CaYCd2 (Fm-3m)
functional: r²SCAN
formation energy from the elements: -0.39 eV per atom

K2GeCl6 (P63mc)
functional: r²SCAN
formation energy from the elements: -1.58 eV per atom

LiICl4 (P-1, No. 2)
functional: r2SCAN+rVV10
formation energy from the elements: -0.94 eV per atom

BiTeBr (Pnma, No. 62)
functional: r2SCAN+rVV10
formation energy from the elements: -0.49 eV per atom
lab value: BiTeBr (P3m1): formation enthalpy = -127.2 kJ/mol (298 K, from decomposition vapour pressure data)

beta-VO5P
functional: r²SCAN
formation energy from the elements: -2.42 eV per atom
lab value: VO5P (phase not stated): formation enthalpy = -1658.5 kJ/mol (298 K)

MnSbTe2I (P3m1, No. 156)
functional: r2SCAN+rVV10
formation energy from the elements: -0.41 eV per atom

C40 NbSi2
functional: r²SCAN
formation energy from the elements: -0.54 eV per atom
lab value: formation enthalpy = -161.1 kJ/mol, or -0.5566 eV/atom (powder, 298 K, direct synthesis calorimetry)

OsTc2WHf2 (P4/mmm, No. 123)
functional: r²SCAN
formation energy from the elements: -0.50 eV per atom

NbTiSr2O6 (I4/m, No. 87)
functional: r²SCAN
formation energy from the elements: -3.29 eV per atom

NiBaO2 (Cmcm, No. 63)
functional: r²SCAN
formation energy from the elements: -2.02 eV per atom

GeSF2 (Cmc21)
functional: r2SCAN+D4
formation energy from the elements: -1.72 eV per atom

CdHg2I6 (C222, No. 21)
functional: rev-vdW-DF2
formation energy from the elements: -0.35 eV per atom

KF5 (Imm2)
functional: r2SCAN+rVV10
formation energy from the elements: -1.05 eV per atom

ZnBa2Si2O7 (C2/c, No. 15)
functional: r2SCAN+rVV10
formation energy from the elements: -3.05 eV per atom

MnScB2 (Pnma, No. 62), no spin
functional: r²SCAN
formation energy from the elements: -0.57 eV per atom

ZnPt3Mg3Ge3 (P3m1, No. 156)
functional: r²SCAN
formation energy from the elements: -0.57 eV per atom

Cd3Nb (Pm-3m, No. 221)
functional: r²SCAN
formation energy from the elements: 0.10 eV per atom

Rh3Li2Ge (R-3m, No. 166)
functional: r²SCAN
formation energy from the elements: -0.24 eV per atom

beta-PtO2 (Pnnm, No. 58)
functional: r2SCAN+rVV10
formation energy from the elements: -0.67 eV per atom
lab value: PtO2 (phase not stated): formation enthalpy = -134 kJ/mol (298 K)

AlLu2 (P63/mmc, No. 194)
functional: r2SCAN+rVV10
formation energy from the elements: -0.32 eV per atom

K2LuScS4 (P2/m)
functional: HSE
formation energy from the elements: -1.99 eV per atom

GaNb6Te (Pm-3, No. 200)
functional: r²SCAN
formation energy from the elements: -0.26 eV per atom

CaSb2 (Cmcm)
functional: GGA-PBEsol
formation energy from the elements: -0.67 eV per atom

Ra2Pt (R-3m)
functional: r²SCAN
formation energy from the elements: -0.64 eV per atom